{"compound": "KYGeS₄", "space_group": "P2₁, #4", "method": "GLLB-SC", "calculated GLLB-SC band gap [eV]": 4.26, "measured": "band gap = 3.15 eV"}
{"compound": "Sr₄Cu₂O₇", "space_group": "P2₁/c, #14", "method": "GLLB-SC", "calculated GLLB-SC band gap [eV]": 1.61}